{"compound": "potassium thorium oxide K4ThO4", "space_group": "C2/m", "method": "r2SCAN", "a-axis lattice constant [Å]": 12.83, "unit cell dimension b [Å]": 3.754, "c [Å]": 9.108}
{"compound": "BaSrHfZrO6", "space_group": "P2_1", "method": "PBEsol", "a-axis lattice constant [Å]": 5.846, "unit cell dimension b [Å]": 5.840, "c [Å]": 8.229}
{"compound": "Ga4Al2N3P3", "space_group": "P2", "method": "r2SCAN", "a-axis lattice constant [Å]": 4.971, "unit cell dimension b [Å]": 4.942, "c [Å]": 7.849}
{"compound": "M-YTaO4", "system": "point defect Ga_Ta, 1 in 4", "method": "r2SCAN", "a-axis lattice constant [Å]": 7.049, "unit cell dimension b [Å]": 10.97, "c [Å]": 5.092, "mean dopant-site bond length (CN = 4) [Å]": 1.877, "volumetric strain based on volume per atom [%]": 0.001}
{"compound": "LaPdGeP", "space_group": "P4/nmm", "method": "r2SCAN", "a-axis lattice constant [Å]": 4.222, "c [Å]": 9.648}
{"compound": "scandium indium fluoride Sc2InF7", "space_group": "Cmmm", "method": "r2SCAN", "a-axis lattice constant [Å]": 6.534, "unit cell dimension b [Å]": 10.77, "c [Å]": 4.063}
{"compound": "indium selenide In5Se6", "space_group": "C2/m", "system": "point defect Cl_Se (site 2 of 2), 5.56% Cl", "method": "r2SCAN", "a-axis lattice constant [Å]": 6.987, "unit cell dimension b [Å]": 12.09, "c [Å]": 7.265, "mean dopant-site bond length (CN = 5) [Å]": 2.976, "volumetric strain based on volume per atom [%]": 2.311}
{"compound": "MnFeAl2 intermetallic", "space_group": "Fm-3m", "method": "PBEsol", "a-axis lattice constant [Å]": 5.769, "density [g/cc]": 5.699, "mean nearest-neighbour (NN) spacing [Å]": 2.498, "shortest interatomic distance [Å]": 2.498}
{"compound": "chalcopyrite ZnSiAs2", "system": "point defect Hg_Zn, 1 in 16", "method": "r2SCAN", "a-axis lattice constant [Å]": 5.623, "c [Å]": 10.94, "mean dopant-site bond length (CN = 4) [Å]": 2.595, "volumetric strain based on volume per atom [%]": 0.726}
{"compound": "Ni2In3", "space_group": "P-3m1", "system": "Mg substituting for Ni, 1 in 12", "method": "r2SCAN", "a-axis lattice constant [Å]": 4.412, "c [Å]": 5.351, "mean dopant-site bond length (CN = 11) [Å]": 2.842, "volumetric strain based on volume per atom [%]": 2.554}
{"compound": "wurtzite-stannite MgCu2SiS4", "system": "point defect B_Si, 1 in 4", "method": "r2SCAN", "a-axis lattice constant [Å]": 7.446, "unit cell dimension b [Å]": 6.377, "c [Å]": 6.136, "mean dopant-site bond length (CN = 4) [Å]": 1.951, "volumetric strain based on volume per atom [%]": -2.277}
{"compound": "yttrium scandium indium nitride Y2ScInN4", "space_group": "Pmm2", "system": "point defect C_N (next to 3 In, 2 Sc and 1 Y), 1 in 16", "method": "r2SCAN", "a-axis lattice constant [Å]": 4.776, "unit cell dimension b [Å]": 4.810, "c [Å]": 9.400, "mean dopant-site bond length (CN = 6) [Å]": 2.368, "volumetric strain based on volume per atom [%]": 0.618}
{"compound": "Al8C3N4", "space_group": "R-3m", "system": "point defect F_N (site 2 of 2), 1 in 12", "method": "r2SCAN", "a-axis lattice constant [Å]": 3.251, "c [Å]": 55.27, "volumetric strain based on volume per atom [%]": 1.392}
{"compound": "K2MgC2O6", "space_group": "R-3m", "method": "r2SCAN", "a-axis lattice constant [Å]": 5.154, "c [Å]": 17.18, "measured": "a = 5.155, c = 17.31 Å (298 K, synchrotron powder XRD)"}
{"compound": "T′-La4Ni3O8", "system": "point defect P_Ni (site 2 of 2), 1 in 6", "method": "r2SCAN", "a-axis lattice constant [Å]": 3.992, "c [Å]": 26.14, "mean dopant-site bond length (CN = 4) [Å]": 2.037, "volumetric strain based on volume per atom [%]": 2.439}
{"compound": "HMnOCl", "space_group": "Cmc2_1", "method": "r2SCAN", "a-axis lattice constant [Å]": 3.490, "unit cell dimension b [Å]": 6.032, "c [Å]": 10.29}
{"compound": "calcium yttrium selenide CaY6Se8", "space_group": "Fm-3m", "system": "point defect S_Se (5-fold site), 6.25% S", "method": "r2SCAN", "a-axis lattice constant [Å]": 11.48, "mean dopant-site bond length (CN = 5) [Å]": 2.795, "volumetric strain based on volume per atom [%]": -0.686}
{"compound": "lanthanum iridium selenide LaIr4Se8", "space_group": "R-3m", "system": "point defect Br_Se (site 1 of 2), 1 in 16", "method": "r2SCAN", "a-axis lattice constant [Å]": 7.590, "c [Å]": 18.64, "mean dopant-site bond length (CN = 3) [Å]": 2.661, "volumetric strain based on volume per atom [%]": 0.482}
{"compound": "YIrZn intermetallic", "space_group": "Cmcm", "system": "point defect Pt_Ir, 1 in 12", "method": "r2SCAN", "a-axis lattice constant [Å]": 4.141, "unit cell dimension b [Å]": 9.894, "c [Å]": 5.535, "mean dopant-site bond length (CN = 11) [Å]": 2.913, "volumetric strain based on volume per atom [%]": 0.274}
{"compound": "UCu2P2", "space_group": "P-3m1", "method": "PBEsol", "a-axis lattice constant [Å]": 3.845, "c [Å]": 6.311, "density [g/cc]": 8.778, "mean nearest-neighbour (NN) spacing [Å]": 2.411, "shortest interatomic distance [Å]": 2.326}
{"compound": "Ti4Pt4GeSi3", "space_group": "R3m", "method": "r2SCAN", "a-axis lattice constant [Å]": 4.162, "c [Å]": 40.81}
{"compound": "Cd3In intermetallic", "space_group": "P4/mmm", "system": "under +0.8% of biaxial strain in the (001) plane", "method": "PBEsol", "a-axis lattice constant [Å]": 4.482, "c [Å]": 4.406}
{"compound": "Ga4Al2BP7", "space_group": "R3m", "system": "point defect Sn_Ga (site 4 of 4), 1 in 16", "method": "r2SCAN", "a-axis lattice constant [Å]": 3.797, "c [Å]": 65.00, "mean dopant-site bond length (CN = 4) [Å]": 2.478, "volumetric strain based on volume per atom [%]": 0.911}
{"compound": "SnGeSi2O8", "space_group": "P-4", "method": "r2SCAN", "a-axis lattice constant [Å]": 5.057, "c [Å]": 7.714}